First-principles data

HISS run on Ba3SrTa2O9 [P-3m1, no. 164], point defect Se_Ta, 1 out of 4 finished: calculated largest eigenvalue gap in the neighborhood of the Fermi level = 2.578 eV, calculated HOMO-LUMO energy gap ΔE_HL = 1.739 eV, total magnetic moment per cell = 1 Bohr magnetons, maximum spin magnetic moment on a single atom = 0.165 Bohr magnetons
HISS run on GeSi3 [P31m, no. 157] finished: calculated largest eigenvalue gap in the neighborhood of the Fermi level = 1.357 eV, calculated HOMO-LUMO energy gap ΔE_HL = 1.357 eV
r2SCAN+rVV10 run on perovskite YGaO3 [Pnma], Ge substituting for Ga, 1 in 8 finished: calculated largest eigenvalue gap in the neighborhood of the Fermi level = 4.075 eV, calculated HOMO-LUMO energy gap ΔE_HL = 0.000 eV
HSE06 run on InAlN2 [Cm, no. 8], neutral point defect In_i, 32 atoms/cell finished: calculated largest eigenvalue gap in the neighborhood of the Fermi level = 1.278 eV, calculated HOMO-LUMO energy gap ΔE_HL = 0.000 eV; vs expt.: Al0.5In0.5N (alloy, wurtzite, P63mc): optical gap 2.56 eV (film, sputtered on sapphire, degenerate n-type 10^20-10^21 cm-3, Burstein-Moss shifted)
HSE06 run on Sc4InGaN6 [Pm, no. 6], point defect C_N (next to 1 In and 5 Sc), 1 out of 12 finished: calculated largest eigenvalue gap in the neighborhood of the Fermi level = 1.227 eV, calculated HOMO-LUMO energy gap ΔE_HL = 0.000 eV
HSE06 run on Sc2S3 [R-3, no. 148], point defect Zr_Sc (site 1 of 3), 1 out of 12 finished: calculated largest eigenvalue gap in the neighborhood of the Fermi level = 1.416 eV, calculated HOMO-LUMO energy gap ΔE_HL = 0.588 eV, total magnetic moment per cell = 0.995 Bohr magnetons, maximum spin magnetic moment on a single atom = 0.402 Bohr magnetons; vs expt.: undoped Sc2S3 (Fddd): band gap 2.8 eV
HISS run on CdZn3S2Se2 [Pm, no. 6] finished: calculated largest eigenvalue gap in the neighborhood of the Fermi level = 2.932 eV, calculated HOMO-LUMO energy gap ΔE_HL = 2.932 eV
B3PW91 run on Cu4Zn2Sn2SeS7 [Cc, no. 9], large pair separation finished: calculated largest eigenvalue gap in the neighborhood of the Fermi level = 1.542 eV, calculated HOMO-LUMO energy gap ΔE_HL = 1.542 eV
HSE06 run on Rb2Zn2OS2 [C2/m, no. 12], neutral point defect S_i, 28 atoms/cell finished: calculated largest eigenvalue gap in the neighborhood of the Fermi level = 2.584 eV, calculated HOMO-LUMO energy gap ΔE_HL = 2.584 eV
PBE0+SOC run on Cd3HgSe2Te2 [Amm2, no. 38], neutral point defect O_i, 32 atoms/cell finished: calculated largest eigenvalue gap in the neighborhood of the Fermi level = 1.458 eV, calculated HOMO-LUMO energy gap ΔE_HL = 1.458 eV
HSE06 run on tetradymite-type Sb2SeTe2 [R-3m, no. 166], point defect P_Sb, 1 out of 14 finished: calculated largest eigenvalue gap in the neighborhood of the Fermi level = 0.534 eV, calculated HOMO-LUMO energy gap ΔE_HL = 0.534 eV; vs expt.: undoped Sb2SeTe2 (R-3m): band gap 0.34 eV (296 K, optical transmission)
N12-SX run on Ba3Hf2ZrO9 [P-3m1], S substituting for O (next to 1 Hf and 1 Zr), 1 in 18 finished: calculated largest eigenvalue gap in the neighborhood of the Fermi level = 3.739 eV, calculated HOMO-LUMO energy gap ΔE_HL = 3.739 eV
B1WC run on Mg2HgZn5S8 [P3m1, no. 156], point defect P_S (site 3 of 8), 1 out of 24 (remark: doubtful: the run may have ended in a false, metastable or unconverged electronic or spin state) finished: calculated largest eigenvalue gap in the neighborhood of the Fermi level = 1.746 eV, total magnetic moment per cell = 0.150 Bohr magnetons, maximum spin magnetic moment on a single atom = 0.000 Bohr magnetons
r²SCAN run on Na3VBr6 [C2, no. 5] (remark: doubtful) finished: calculated largest eigenvalue gap in the neighborhood of the Fermi level = 1.040 eV, calculated HOMO-LUMO energy gap ΔE_HL = 0.818 eV
r2SCAN+D4 run on Hg3STe2 [C2, no. 5], point defect I_Te, 1 out of 8 finished: calculated largest eigenvalue gap in the neighborhood of the Fermi level = 0.367 eV, calculated HOMO-LUMO energy gap ΔE_HL = 0.000 eV
r²SCAN run on La3MnAlS7 [P63] (remark: not the ground state) finished: calculated largest eigenvalue gap in the neighborhood of the Fermi level = 1.438 eV, calculated HOMO-LUMO energy gap ΔE_HL = 1.438 eV
HSE06 run on cubic BaSnO3 [Pm-3m] finished: calculated largest eigenvalue gap in the neighborhood of the Fermi level = 2.511 eV, calculated HOMO-LUMO energy gap ΔE_HL = 2.511 eV; vs expt.: band gap 3.0 eV
HSE06 run on CoPO4 [Pnma, no. 62], point defect Ni_Co, dopant: Ni, 12.5% (remark: not the ground state) finished: calculated largest eigenvalue gap in the neighborhood of the Fermi level = 2.149 eV, calculated HOMO-LUMO energy gap ΔE_HL = 2.149 eV, maximum spin magnetic moment on a single atom = 3.173 Bohr magnetons
r2SCAN+D3(BJ)-ATM run on Sr2OsH6 [Fm-3m, no. 225], point defect Na_Sr, 1 out of 8 finished: calculated largest eigenvalue gap in the neighborhood of the Fermi level = 2.647 eV, calculated HOMO-LUMO energy gap ΔE_HL = 0.000 eV
HSE06 run on bixbyite Y2O3, point defect Sn_Y (site 1 of 2), 1 out of 16 finished: calculated largest eigenvalue gap in the neighborhood of the Fermi level = 3.272 eV, calculated HOMO-LUMO energy gap ΔE_HL = 0.758 eV, total magnetic moment per cell = 1 Bohr magnetons, maximum spin magnetic moment on a single atom = 0.251 Bohr magnetons; vs expt.: undoped Y2O3 (Ia-3): band gap 5.6 eV (approximate value)
r2SCANh run on CsK2PdF5 [P4/mbm, no. 127], neutral point defect Cs_K, 36 atoms/cell finished: calculated largest eigenvalue gap in the neighborhood of the Fermi level = 4.000 eV, calculated HOMO-LUMO energy gap ΔE_HL = 4.000 eV
r²SCAN run on BaP3 [P21/c, no. 14], point defect Sr_Ba, 1 out of 8 finished: calculated largest eigenvalue gap in the neighborhood of the Fermi level = 1.591 eV, calculated HOMO-LUMO energy gap ΔE_HL = 1.591 eV
MS1 run on Ti3Si5C8 [Pm, no. 6], point defect B_Si (site 4 of 5), 1 out of 10 finished: calculated largest eigenvalue gap in the neighborhood of the Fermi level = 0.658 eV, calculated HOMO-LUMO energy gap ΔE_HL = 0.658 eV
HISS run on LiHSe [Cc], S substituting for Se, 1 in 24 finished: calculated largest eigenvalue gap in the neighborhood of the Fermi level = 4.282 eV, calculated HOMO-LUMO energy gap ΔE_HL = 4.282 eV
DD-RSH-CAM run on tetragonal PtS, point defect Si_S, 1 out of 16 finished: calculated largest eigenvalue gap in the neighborhood of the Fermi level = 0.619 eV, calculated HOMO-LUMO energy gap ΔE_HL = 0.514 eV, total magnetic moment per cell = 1.99 Bohr magnetons, maximum spin magnetic moment on a single atom = 0.182 Bohr magnetons; vs expt.: undoped PtS (tetragonal, B17, P42/mmc): optical gap 0.8 eV (polycrystal)
r²SCAN run on Pb4SnZnTe6 [P1, no. 1], neutral point defect V_Pb (site 3 of 4), 36 atoms/cell finished: calculated largest eigenvalue gap in the neighborhood of the Fermi level = 0.857 eV, calculated HOMO-LUMO energy gap ΔE_HL = 0.000 eV
HSE06 run on SrPtH4 [Immm, no. 71], point defect Ag_Pt, 1 out of 6 finished: calculated largest eigenvalue gap in the neighborhood of the Fermi level = 2.382 eV, calculated HOMO-LUMO energy gap ΔE_HL = 0.000 eV
DD-r2SCANH run on InCrGaF6 [C2], neutral H interstitial, 27-atom cell finished: calculated largest eigenvalue gap in the neighborhood of the Fermi level = 5.619 eV, calculated HOMO-LUMO energy gap ΔE_HL = 5.619 eV, total magnetic moment per cell = 11 Bohr magnetons, maximum spin magnetic moment on a single atom = 3.342 Bohr magnetons
SG4 run on SrGa2O4 [Ama2, no. 40] finished: calculated largest eigenvalue gap in the neighborhood of the Fermi level = 2.868 eV, calculated HOMO-LUMO energy gap ΔE_HL = 2.868 eV; vs expt.: SrGa2O4 (phase not stated): optical gap 4.7 eV (optical absorption)
r2SCAN+D3(BJ) run on Ba4Bi2O [P21/m, no. 11], neutral point defect H_i, 28 atoms/cell finished: calculated largest eigenvalue gap in the neighborhood of the Fermi level = 1.126 eV, calculated HOMO-LUMO energy gap ΔE_HL = 0.000 eV
HSE06 run on BeZnSe2 [P-4m2, no. 115], point defect S_Se, 1 out of 16 finished: calculated largest eigenvalue gap in the neighborhood of the Fermi level = 3.531 eV, calculated HOMO-LUMO energy gap ΔE_HL = 3.531 eV
PBEsol+D3 run on Sb2Se2Te [R3m, no. 160], point defect I_Se (6-fold site), 1 out of 14 (remark: doubtful: the k-points may have missed a band edge, or a crossing of bands) finished: calculated largest eigenvalue gap in the neighborhood of the Fermi level = 0.507 eV